DFT results

| crystal | space group | case | method | remark | result | experiment |
|---|---|---|---|---|---|---|
| BaSrTiSnO6 | #216 | - | DFT-LDA | - | calculated VBM–CBM gap 3.02 eV | - |
| Ta4NbN5 | Cm | Hf substituting for Ta (site 3 of 4), 1 in 12 | r²SCAN+SOC | - | density of states within about 0.4 eV of the Fermi energy 0.224 states/eV per atom | - |
| ScRhCoIn | #216 | neutral Co vacancy defect, 32-atom simulation cell, with respect to the elemental phases | r²SCAN+rVV10 | - | defect formation energy 0.27 eV | - |
| HfTeSe4 | P2/m | sheet, 1 layer | r²SCAN+D3(BJ) | - | E_vac − E_CBM 4.55 eV | - |
| Ti5FeN6 | #12 | (010) slab, 8.9 Å thick layer | r2SCAN meta-GGA | not the ground state | mean NN distance 2.031 angstrom; vertical distance between the film's topmost and bottommost nuclei 7.508 angstrom; min. internuclear distance 1.987 angstrom | - |
| NaHS | #160 | (11-20) slab, 11.1 Å thick layer | HSE06 hybrid DFT | - | calculated VBM–CBM gap 4.20 eV | - |
| Sc2Rh3Ga | #164 | neutral Rh vacancy defect (next to 3 Ga and 5 Sc), 36-atom supercell | r²SCAN+SOC | - | density of states within about 0.4 eV of the Fermi energy 0.332 states/eV per atom | - |
| ScAuAg | I4mm | (110) surface, 12.4 Å film | HSE06 hybrid DFT | - | WF 4.17 eV | - |
| CdO | I4/m | - | HSE06 hybrid DFT | - | atomic volume 19.3 Å³/atom | CdO (Fm-3m): volume 12.95 Å³/atom (diffraction) |
| BaZn3Ga | #107 | neutral Zn vacancy defect (4-fold site), 25-atom supercell | DFT (PBEsol) | - | density of states within about 0.4 eV of the Fermi energy 0.556 states/eV per atom | - |
| Heusler MnCo2Si | - | Pd substitutional on Si, 1-in-8 replacement | r2SCAN meta-GGA | - | substitution energy E_sub 2.92 eV | - |
| Ta2Ru | #139 | (001) slab, 4.8 Å thick layer | HSE06 hybrid DFT | - | WF 3.68 eV | - |
| FeNi5Ga2 | #139 | - | DFT (PBEsol) | - | bulk modulus 198 GPa | - |
| CdZnSeTe | P1 | neutral Te vacancy (site 1 of 4), 32-atom cell, from the pure elements | HSE06 hybrid DFT | doubtful: it includes the strain energy of another functional's geometry | defect formation energy 2.99 eV | - |
| SiSSe | P21/c | sheet, 3 layers | vdW-DF-cx | doubtful: the cell may not be fully relaxed | calculated E_g (direct) 2.983 eV | - |
| BaAuSn | P-6m2 | (11-20) surface, 9.8 Å film | DFT (PBEsol) | - | density of states within about 0.2 eV of the Fermi energy 0.590 states/eV per atom | - |